According to r²SCAN+D4, Ca2InNbO6 [P21/c, #14] has a length of lattice vector a of 5.499 angstrom, a b lattice parameter of 5.711 angstrom, a c lattice constant of 9.638 angstrom and an angle between the a and c axes of 124.96 degrees. Experiment gives TiCr2 (P63/mmc) a = 4.921, c = 7.984 Å (MgZn2 type, high-temperature modification). At the BLYP level, C14 Laves phase TiCr2 shows a length of lattice vector a of 4.933 angstrom and a c lattice constant of 7.883 angstrom. In the lab, HgCl (I4/mmm) shows a = 4.478, c = 10.91 Å (calomel, 299 K, X-ray diffraction). According to PBE, calomel (mercury monochloride) has a length of lattice vector a of 4.772 angstrom and a c lattice constant of 11.051 angstrom. In the lab, IrAs2 (P21/c) shows a = 6.055, b = 6.072, c = 6.159 Å (powder, on the paper's own axes). According to vdW-DF3-opt2, iridarsenite (iridium diarsenide) [P21/c, #14] has a length of lattice vector a of 6.107 angstrom, a b lattice parameter of 6.119 angstrom, a c lattice constant of 6.213 angstrom and an angle between the a and c axes of 113.12 degrees. In the lab, Cs2SnI6 (Fm-3m) shows a = 11.628 Å (293 K, diffraction). According to PBE, vacancy-ordered double perovskite dicesium tin hexaiodide has a length of lattice vector a of 12.044 angstrom. Experiment gives NiTe2 (P-3m1) a = 3.869, c = 5.308 Å (melonite, cadmium iodide type). At the B3LYP level, 1T-nickel ditelluride [P-3m1, #164] shows a length of lattice vector a of 3.908 angstrom and a c lattice constant of 5.932 angstrom. In experiments on Cu3CdTi4O12 (Im-3), a = 7.39 Å (diffraction). According to LDA, Cu3CdTi4O12 [Im-3, #204] has a length of lattice vector a of 7.289 angstrom. When PbSO4 (Pnma) is measured, a = 8.48 Å (synchrotron powder XRD, on the paper's own axes). At the r2SCAN level, anglesite (plumbous sulfate) shows a length of lattice vector a of 8.450 angstrom, a b lattice parameter of 5.421 angstrom and a c lattice constant of 6.978 angstrom. According to r²SCAN+D4, Ba2ZnV2O8 [P21/c] has a length of lattice vector a of 7.900 angstrom, a b lattice parameter of 16.137 angstrom, a c lattice constant of 6.140 angstrom and an angle between the a and c axes of 90.46 degrees. When TlInSe2 (I4/mcm) is measured, a = 8.075 Å. According to revPBE, TlSe-type thallium indium selenide has a length of lattice vector a of 8.473 angstrom and a c lattice constant of 7.057 angstrom. In the lab, CsPbI3 (Pnma) shows a = 10.434, b = 4.79, c = 17.761 Å (293 K, diffraction, on the paper's own axes). At the AM05 level, delta-caesium lead triiodide shows a length of lattice vector a of 10.794 angstrom, a b lattice parameter of 4.826 angstrom and a c lattice constant of 18.046 angstrom. Measurements on Th2S3 (Pnma) find a = 10.99, b = 3.96, c = 10.85 Å (diffraction, on the paper's own axes). At the r²SCAN+D4 level, Th2S3 [Pnma] shows a length of lattice vector a of 10.853 angstrom, a b lattice parameter of 3.923 angstrom and a c lattice constant of 10.917 angstrom. In the lab, CsYHgSe3 (Cmcm) shows a = 4.223, b = 15.839, c = 10.997 Å (153 K, diffraction, on the paper's own axes). According to HSE06, CsYHgSe3 [Cmcm] has a length of lattice vector a of 4.275 angstrom, a b lattice parameter of 16.275 angstrom and a c lattice constant of 11.101 angstrom. Measurements on ZnIn2Te4 (I-4) find a = 6.122, c = 12.24 Å (defect chalcopyrite, 298 K). According to PBEsol, defect chalcopyrite zinc indium telluride has a length of lattice vector a of 6.102 angstrom and a c lattice constant of 12.306 angstrom. Measurements on PtAs2 (Pa-3) find a = 5.94 Å (sperrylite, pyrite type, X-ray diffraction). According to revTPSS, PtAs2 [Pa-3] has a length of lattice vector a of 5.987 angstrom. Measurements on Ti4Ni2O (Fd-3m) find a = 11.3 Å (E9_3). At the vdW-DF2 level, η-carbide-type Ti4Ni2O shows a length of lattice vector a of 11.532 angstrom.